First-principles data

With PW91, we obtain for Si substituting for C in rock-salt columbium carbide (Si doping level: 25%) a N(E) within ~0.4 eV of EF of 0.456 states/eV per atom. With DFT (PBEsol), we obtain for TiNiSi (space group F-43m, no. 216) a ΔEf of -0.81 eV per atom. With r2SCAN meta-GGA, we obtain for the (001) surface plane of PdNi5 (space group P2/m, no. 10) (18.3 Å thick) a vacuum work function of 4.81 eV. Calculations on zinc telluride (space group F-43m, no. 216) with r2SCAN meta-GGA yield a V/N of 28.3 Å³ per atom. As measured, ZnTe (F-43m) has a volume of 28.22 Å³/atom (diffraction). With r2SCAN+D3(BJ)-ATM, we obtain for N substituting for C (site 1 of 6) in TaSiC2 (space group P3m1, no. 156) (1 out of 24) a N(E) within ~0.4 eV of EF of 0.144 states/eV per atom. Calculations on the (110) surface plane of B3 titanium(IV) carbide (10.0 Å thick) with DFT-LDA (remark: doubtful: it includes the strain energy of another functional's geometry) yield a surface energy σ of 2.20 J m⁻². Experimentally, TiC (Fm-3m) has a mean surface energy of 1.19 J/m² (face). With r2SCAN meta-GGA, we obtain for the (010) surface plane of CoNiGe2 (space group Pmn21, no. 31) (10.7 Å thick) a N(E) within ~0.2 eV of EF of 0.718 states/eV per atom. With PBE+D3(BJ), we obtain for a sheet of Bi4Sb2Te9 (space group C2/m) (1 layer) an energy of cleavage of 0.45 J m⁻².